At the r2SCAN+rVV10 level, In3S4 (P-43m, no. 215) shows a net spin moment of 0.0 μB per atom.

At the r2SCAN+rVV10 level, defect chalcopyrite cadmium gallium selenide shows an average volume per atom of 26 Å³/atom. In experiments on it, the volume is 25.28 Å³/atom (diffraction).

According to r2SCAN+rVV10, the (21-30) surface of CaGa2P2 (P63/mmc) has a surface energy of 1.1 J/m².

At the r2SCAN meta-GGA level, CdZn2O3 (Cmc21) shows a shear modulus of 31 GPa and a Young's modulus of 87 GPa.

At the r2SCAN+U with independent particles and r2SCAN+U's gap level, potassium tetrachromate (Pc, no. 7) shows a spread in the absorption edge across light polarizations of 0.18 eV, an ε∞ (IPA) of 4.50, an α at λ = 589 nm of 0.00 per μm and a theoretical maximum solar cell efficiency for a film 50 nm thick of 5.8 %.

According to Boltzmann equation in r2SCAN, with S's mass set to 127.6, Cu2ZnGeTe2S2 (Pmn21) (temperature: 300, mass of: S, mass: 127.6) has a relative coherence contribution to the lattice thermal conductivity at 300 K (BTE, r2SCAN, one element's mass changed) of 2.49 %, a relative weight of four-phonon processes in the scattering of heat-conducting phonons at 300 K after changing the mass of one atomic species (r2SCAN Boltzmann transport) of 11.2 %, a phonon mean free path at 50% cumulative lattice thermal conductivity at 300 K (BTE, r2SCAN, one element's mass changed) of 98.0 nm, a lattice thermal conductivity along the a axis at 300 K from the Boltzmann transport equation in r2SCAN with the atomic mass of one element changed of 5.61 W/m·K, a κL along b at 300 K (r2SCAN, phonon BTE, modified mass for one element) of 4.04 W/m·K and a r²SCAN Boltzmann transport lattice thermal conductivity κ_lat along c at 300 K with an artificial mass for one element of 6.07 W/m·K.

At the r2SCAN's bands fitted to HSE06's (with spin-orbit coupling) level, MgCu2SiSe2S2 (C2, no. 5) shows a band-gap energy of the bands employed, from HSE06 with spin-orbit coupling (SOC) of 2.45 eV.

According to r2SCAN meta-GGA, pekovite (SrSi2B2O8) has a crystallographic density Dx of 3.37 g/cm^3, a formation energy with respect to competing phases of -14 meV/atom and a cohesion energy of 6.56 eV per atom.

According to HSE06 hybrid DFT, SnZn2SiN4 (Pmn21, no. 31) has a calculated electronic band gap of 2.6 eV.

At the r2SCAN meta-GGA level, an Ag2AsSe3(01-1) slab (P-1, no. 2) (remark: perhaps lowered by a distortion) shows a surface energy of 0.1 J/m².

At the r2SCAN meta-GGA level, BaCa5O6 (C2/m) shows a crystallographic density Dx of 3.99 g/cm^3, a formation energy with respect to competing phases of 72 meV/atom and a cohesion energy of 5.53 eV per atom.

At the r2SCAN meta-GGA level, UMg3N4 (Cmmm, no. 65) shows a net spin moment of 0.0 μB per atom.

According to Boltzmann equation in r2SCAN, Cu2Sr4O7 (P21/c, no. 14) has a proportion of κL due to wave-like phonon tunnelling at 300 K (Boltzmann equation, r2SCAN) of 9.85 %, an anisotropy factor κ_lat(max)/κ_lat(min) at T = 300 K from the BTE with the r2SCAN meta-GGA of 1.32, a κ_lat along the lowest-conductivity axis (T = 300 K, BTE, r²SCAN) of 3.51 W/m·K, a mean phonon Γ/ω (r2SCAN, 300 K) of 2.8 % and a directionally averaged lattice thermal conductivity κL at 300 K from the r2SCAN phonon BTE of 3.97 W/m·K.

At the Boltzmann equation in the hybrid HSE06 level, MnBa2O3 (C2/c, no. 15) (temperature: 300) shows a mean relative phonon linewidth at 300 K (BTE, HSE06) of 4.50 % and an off-diagonal fraction κOD/κL at 300 K from phonon Boltzmann transport at the HSE06 level of 23.00 %.

At the r2SCAN+rVV10 level, SnCu2Tl2S4 (Ibam, no. 72) shows an average volume per atom of 22 Å³/atom. When it is measured, the volume is 22.58 Å³/atom (175 K, diffraction).

According to r2SCAN+rVV10, magnesium thiogallate (I-4, no. 82) has a formation energy from the elements of -1.1 eV per atom.

According to Boltzmann equation in r2SCAN, HgGd2O4 (P-3m1, no. 164) (temperature: 300) has a mean relative spectral width of the phonon modes at 300 K from Boltzmann transport theory at the r²SCAN level of 2.14 % and a proportion of κL due to wave-like phonon tunnelling at 300 K (Boltzmann equation, r2SCAN) of 1.83 %.

At the HSEsol level, Ba2ZnO2Cl2 (C2/m) (remark: without LO-TO splitting) shows an ω_max(Γ) of 721 cm-1.

According to r2SCAN meta-GGA, In3Mg2Y (P4/mmm, no. 123) has a net spin moment of 0.0 μB per atom.

According to a learned potential, Reuss's bound at 300 K, on a structure that the potential relaxed and DFT didn't, MgZnSn2As4 (I-4) has a bulk modulus in the Reuss approximation at 300 K computed with a machine-learned force field of 59.8 GPa.

At the r2SCAN+rVV10 level, MoSc2O6 (P321, no. 150) shows a crystallographic density Dx of 4.51 g/cm^3, a formation energy with respect to competing phases of 8 meV/atom and a cohesion energy of 6.63 eV per atom.

According to r2SCAN meta-GGA, Zr3MgO (Cmcm, no. 63) has a calculated electronic band gap of 0.0 eV.

According to DD-r2SCANH with spin-orbit coupling, Mg3MoN4 (Pmn21) has a calculated electronic band gap of 4.9 eV.

At the r2SCAN+D4 level, Sc4SbTe3 (P63/mmc, no. 194) shows a formation energy from the elements of -1.3 eV per atom.